Calculated properties

According to r²SCAN+D3(BJ), a neutral Bi vacancy in Ca4PtBiO (I4mm) (35-atom cell) has a density of states within about 0.4 eV of the Fermi level of 0.344 states/eV per atom.
At the PBEsol level, a neutral Pb vacancy (site 1 of 4) in Pb4Cd3S5Te2 (P1) (28-atom cell, from the pure elements) shows a formation energy of 1.8 eV.
According to PBEsol, a Ca substitutional on La (site 2 of 2) in La6PSb5 (C2/m, #12) (site fraction 1/18) (remark: doubtful) has a density of states within about 0.4 eV of the Fermi level of 0.350 states/eV per atom.
At the B1WC level, a neutral Ga-on-Al antisite (next to 4 Al, 4 Ga and 4 Nb) in ordered NbGa1.5Al1.5 (P-4m2, #115) (32 atoms/cell) (remark: doubtful) shows a calculated widest gap near the Fermi level of 0.284 eV and a calculated gap between filled and empty levels of 0.284 eV.
At the HSE06 level, InGaS3 (Cc, #9) shows a calculated band gap of 2.5 eV. Experimentally, InGaS3 (P61) has a band gap of 2.73 eV (imaging spectroscopic ellipsometry).
At the SCAN level, TiVMo2O10 (P4) shows a calculated widest gap near the Fermi level of 1.178 eV and a calculated gap between filled and empty levels of 0.978 eV.
According to PBEsol, Cu substituting for Ru in Ru2Al3 (I4/mmm) (1 in 10) has a density of states within about 0.4 eV of the Fermi level of 0.290 states/eV per atom.
According to HSE06, a neutral vacancy on the Zn sublattice in Rb2ZnGe (Cmcm, #63) (32-atom simulation cell, with respect to the elemental phases) (remark: doubtful: it includes the strain energy of another functional's geometry) has a formation energy of 1.9 eV.
At the HSE06 level, a N substitutional on C (site 1 of 6) in TiHf4NbC6 (P3m1, #156) (site fraction 1/24) shows a density of states within about 0.4 eV of the Fermi level of 0.141 states/eV per atom.
According to r²SCAN, a Ge substitutional on N (5-fold site) in CsLi2H6N3 (Cmcm, #63) (site fraction 1/12) (remark: doubtful: two programs disagree under PBEsol) has a largest spin moment on one atom of 0.337 μB.
At the rev-vdW-DF2 level, a (100)-oriented slab of Hf2In5 (~10 Å thick, outermost In replaced by Tl) shows a work function of 4.0 eV.
According to HSEsol, CsRbAuP (P21/m, #11) has a calculated widest gap near the Fermi level of 1.262 eV and a calculated gap between filled and empty levels of 1.262 eV.
According to optB86b-vdW, the (110) surface of ScHfRhCo (F-43m, #216) (thickness t = 6.7 Å) (remark: doubtful: it includes the strain energy of another functional's geometry) has a surface energy of 1.9 J/m².
According to PBEsol, CdSbO3 (R3, #146) has a volume of 13 Å³ per atom.
According to PET-OMat-S (machine-learned potential), Sc2Co2Zn (Immm, #71) has a volume of 16 Å³ per atom.
At the r²SCAN+rVV10+SOC level, Nb6Mo5Ge (C2/m, #12) shows a density of states within about 0.4 eV of the Fermi level of 0.585 states/eV per atom.